- SnO$_2$ (#155): GGA-PBEsol (remark: doubtful: it includes the strain energy of another functional's geometry) formation energy -1.29 eV per atom [experimental value: SnO2 (P42/mnm): formation enthalpy -138.7 kcal/mol (298 K, CO/CO2 equilibrium)]
- CdHfBr$_6$ (#146): PET-OMAD-S+D3(BJ) (machine-learned potential) lowest optical phonon at the zone centre (negative if imaginary) 40.42 cm⁻¹
- MnCoPt$_2$ (#47): DFT-LDA density of states within about 0.4 eV of the Fermi level 1.115 states/eV per atom, largest spin moment on one atom 3.034 μB
- delafossite ScCuO$_2$ (#166), at 1.5 GPa: r²SCAN volume 12.7 Å³ per atom [experimental value: ScCuO2 (R-3m) at ambient pressure: volume 12.75 Å³/atom (diffraction)]
- HfO2 (P42/nmc): DFT-LDA (remark: without LO-TO splitting) highest zone-center phonon frequency 683 cm⁻¹ [experimental value: HfO2 (P21/c): highest zone-centre phonon 773 cm⁻¹ (Raman scattering)]
- Hf3Mo3Sn2 (R32), -1.2% biaxial strain in the (11-20) plane: GGA-PBEsol density of states within about 0.2 eV of the Fermi level 0.929 states/eV per atom, energy relative to the unstrained cell 3.943 meV/atom, mean in-plane stress, positive in tension -3.009 GPa
- 2H-SiC (P63mc), started as wurtzite: BLYP computed smallest direct gap 4.202 eV [experimental value: SiC (3C, F-43m): smallest direct gap 6.0 eV (298 K)]
- Cd7SeSTe5 (Cm): PET-MAD-S 1.6 (machine-learned potential) shear modulus (Hill average) 12.89 GPa, Young's modulus (Hill average) 34.98 GPa, Poisson's ratio (Hill average) 0.357, longitudinal speed of sound in a polycrystal 3.224 km/s, transverse speed of sound in a polycrystal 1.521 km/s, elastic Debye temperature 159.3 K
- Mg$_3$Sn (#221): GGA-PBE elastic Debye temperature 300.5 K
- ordered Ga$_{0.75}$Al$_{0.25}$Sb (#160): DFT-LDA (remark: doubtful: the gap is so narrow that the bands may be inverted) mean electron effective mass 0.02 electron masses
- LaRu3Si2 (P6/mmm): PET-MAD-S 1.6 (machine-learned potential) volume 16.7 Å³ per atom [experimental value: LaRu3Si2 (P63/m): volume 16.55 Å³/atom (diffraction)]
- Na$_3$VO$_4$ (#121): GGA-PBE lowest optical phonon at the zone centre (negative if imaginary) 136.2 cm⁻¹